DFT results

| crystal | space group | case | lab value | functional | remark | highest phonon wavenumber at q = 0 (without LO–TO splitting) [cm⁻¹] |
|---|---|---|---|---|---|---|
| Li₃Ag₃Sn₂ | Pmm2, No. 25 | - | - | GGA-PBE | without LO-TO splitting | 339 |
| RbCaInP₂ | P4̄m2, No. 115 | (001) biaxial strain, ε_∥ = +2.4%, ε_⊥ = 0 | - | GGA-PBEsol | without LO-TO splitting | 305 |
| Re₃MoO₁₂ | Im3̄m, No. 229 | - | - | GGA-PBEsol | without LO-TO splitting | 957 |
| NaLi5P2 | P3m1 | +2% biaxial strain in the (0001) plane | - | GGA-PBEsol | without LO-TO splitting | 450 |
| V₈Al₂C₃N₃ | P3m1, No. 156 | - | - | PET-OMat-S (machine-learned potential) | without LO-TO splitting | 710 |
| HfTi₂VO₈ | P4̄m2, No. 115 | - | - | PET-OMat-S (machine-learned potential) | without LO-TO splitting | 692 |
| chalcopyrite cadmium silicon arsenide | - | - | - | AM05 | without LO-TO splitting | 386 |
| Sn4Ge3Si5 | Cm | - | - | PET-OMAD-S (machine-learned potential) | without LO-TO splitting | 465 |
| TiSiC₂ | P4̄m2, No. 115 | - | - | MACE-MPA-0 (machine-learned potential) | without LO-TO splitting | 520 |
| chalcopyrite magnesium silicon nitride | I4̄2d, No. 122 | (001) in-plane biaxial strain of -1.2% | unstrained MgSiN2 (wurtzite-derived orthorhombic, Pna21): highest zone-centre phonon 1026 cm⁻¹ (powder, Raman) | GGA-PBEsol | without LO-TO splitting | 870 |
| AlBAs₂ | R3m, No. 160 | - | - | PW91 | without LO-TO splitting | 620 |
| SrBaTi₂O₆ | P4/mmm, No. 123 | - | - | GGA-PBE | without LO-TO splitting | 715 |
| AlPS4 | I222 | - | - | rev-vdW-DF2 | without LO-TO splitting | 564 |
| TiZn₂ | Fd3̄m, No. 227 | - | - | MACE-MPA-0 (machine-learned potential) | without LO-TO splitting | 274 |
| ordered Hf₀.₅Zr₀.₅O₂ | - | isolated sheet, +1% in-plane uniaxial strain perpendicular to the shortest lattice vector | - | GGA-PBEsol | without LO-TO splitting | 636 |
| CsCl-type CdAg | - | constrained to the MgAg lattice | - | SevenNet-l3i5 (machine-learned potential) | without LO-TO splitting | 136 |
| SnZrS₂Se₂ | P2/m, No. 10 | - | - | PBE+D3(BJ) | without LO-TO splitting | 309 |
| LiBSe2 | P3m1 | - | - | GGA-PBE | without LO-TO splitting | 756 |
| Th2In | I4/mcm | - | - | SevenNet-l3i5 (machine-learned potential) | without LO-TO splitting | 166 |
| ordered Hf₀.₇₅Ti₀.₂₅O₂ | I4̄2m, No. 121 | - | - | GGA-PBEsol | without LO-TO splitting | 737 |
| AgCu₂Co | P6̄m2, No. 187 | - | - | EAM (force field) | without LO-TO splitting | 264 |
| antifluorite magnesium stannide | Fm3̄m, No. 225 | - | highest zone-centre phonon 221 cm⁻¹ (antifluorite, ceramic, 300 K, Raman spectroscopy) | CHGNet 0.3.0 (machine-learned potential) | without LO-TO splitting | 167 |
| ordered ZnS₀.₅Se₀.₅ | P3m1, No. 156 | uniaxial strain ∥ [112̄0]: +2% | - | SevenNet-0 (machine-learned potential) | without LO-TO splitting | 260 |
| niobium arsenide | I4₁md, No. 109 | under uniaxial strain of +3% in the [100] direction, other dimensions fixed | unstrained NbAs (body-centred tetragonal, non-centrosymmetric (C4v), I41md): highest zone-centre phonon 275 cm⁻¹ (single crystal, 300 K, Raman spectroscopy) | GGA-PBEsol | without LO-TO splitting | 256 |
| Zn2TeS | P4/mmm | - | - | MACE-MPA-0 (machine-learned potential) | without LO-TO splitting | 181 |
| Pb₃Si₅ | Amm2, No. 38 | - | - | PET-OMAD-S (machine-learned potential) | without LO-TO splitting | 430 |
| Sn₄S₂TeSe | Pm, No. 6 | - | - | rVV10 | without LO-TO splitting | 243 |
| InCu₃O₂ | R3̄m, No. 166 | (0001) biaxial strain, ε_∥ = +3.6%, ε_⊥ = 0 | - | GGA-PBEsol | without LO-TO splitting | 614 |
| In₇P₄As₃ | Cm, No. 8 | - | - | GFN1-xTB (tight binding) | without LO-TO splitting | 343 |
| ZrNbO₄ | R3̄m, No. 166 | - | - | MACE-MPA-0 (machine-learned potential) | without LO-TO splitting | 505 |
| alpha-quartz silica | - | uniaxial strain ∥ [11̄00]: +1.5% | unstrained SiO2 (P3221): highest zone-centre phonon 1157 cm⁻¹ (1.5 K, infrared reflectivity fit) | GGA-PBEsol | without LO-TO splitting | 1144 |
| Rb2Te | P63/mmc | at 3 GPa | - | PET-MAD-S 1.6 (machine-learned potential) | without LO-TO splitting | 132 |